First-principles data

NaCaPbInSe$_4$ in Imma; HSE06; calculated band gap: 0.27 eV
MgMoSeO6 in P21212; DD-r2SCANH with spin-orbit coupling; calculated band gap: 5.46 eV
CuAlTeS in Cc; HSE06; calculated band gap: 2.49 eV
InGe$_3$Te in R$\bar{3}$m; HSE06; calculated band gap: 0.41 eV
trifluorosulfonium tetrafluoroborate in I222; HSE06; calculated band gap: 7.93 eV
Ni$_3$PtZn$_4$ in Pmmm; r2SCAN; calculated band gap: 0.00 eV
PdRe$_2$O$_8$ in P$\bar{4}$; vdW-DF3-opt2; calculated band gap: 1.53 eV
orthorhombic zinc monoantimonide in Pbca; HSE06; calculated band gap: 0.62 eV [measured: band gap = 0.56 eV]
Cs$_2$Pb$_2$O$_3$ in Pnna; HSE06; calculated band gap: 2.30 eV
CsSbTe$_2$Se$_2$ in P$\bar{1}$; r2SCAN+rVV10; calculated band gap: 1.11 eV
Mg4NiO5 in P-3m1; r2SCAN+U; calculated band gap: 3.57 eV
NaLiCu$_2$H$_4$ in I$\bar{4}$2m; HSE06; calculated band gap: 1.38 eV
ScAsS$_4$ in P$\bar{1}$; HSE06; calculated band gap: 2.48 eV
Co$_2$Al$_4$O$_9$ in P$\bar{3}$; GW (G0W0 from r2SCAN); calculated band gap: 2.49 eV
Rb$_4$Re$_2$O$_9$ in C2/c; r2SCAN0; calculated band gap: 5.03 eV
CsCdAlAs2 in Pnma; HSE06+D3; calculated band gap: 0.87 eV
BaOsIrB$_2$ in I$\bar{4}$m2; r2SCANh; calculated band gap: 0.00 eV
Te$_3$Se in P3m1; HSE06 (remark: without spin-orbit coupling); calculated band gap: 0.42 eV
AlTi$_2$Nb$_2$N$_5$ in I4/mmm; r2SCAN; calculated band gap: 0.00 eV
Cs$_2$TlCuSiTe$_4$ in P2$_1$2$_1$2$_1$; HSE06; calculated band gap: 1.84 eV
perovskite strontium hafnium sulfide in Pnma; HSE06; calculated band gap: 2.31 eV
LN-type zinc tin trioxide; evGW0; calculated band gap: 3.92 eV [measured: band gap = 3.4 eV]
ordered Ga$_{0.75}$Al$_{1.25}$O$_3$ in P1; HSE06; calculated band gap: 5.44 eV
silicon mononitride in P6$_3$/mmc; HSE06+D3; calculated band gap: 1.89 eV
Ca$_3$Mg$_6$SnGeSi$_3$ in P4mm; r2SCAN; calculated band gap: 0.00 eV
Ba$_3$LaLu$_2$ScO$_9$ in R3; HSE06; calculated band gap: 4.62 eV
Hg2GeTe4 in Pc; r2SCAN+rVV10; calculated band gap: 0.49 eV [measured: Hg2GeTe4 (I-4): band gap = 0.4 eV (polycrystal, Goldsmid-Sharp estimate from the measured Seebeck maximum)]
(NO)(SO2)(BF4) in P-1; HSE06; calculated band gap: 3.15 eV
K$_3$Sn(B$_{12}$Br$_{12}$)Br$_3$ in R3; HSE06; calculated band gap: 3.33 eV
BeV$_2$O$_6$ in C2; r2SCAN+U; calculated band gap: 2.91 eV
tetragonal O₆Re₂Sn in P4₂/mnm, No. 136, no spin; r2SCAN; calculated band gap: 0.00 eV
NaLiCa$_4$Sb$_2$O$_2$ in P2/m; HSE06; calculated band gap: 1.68 eV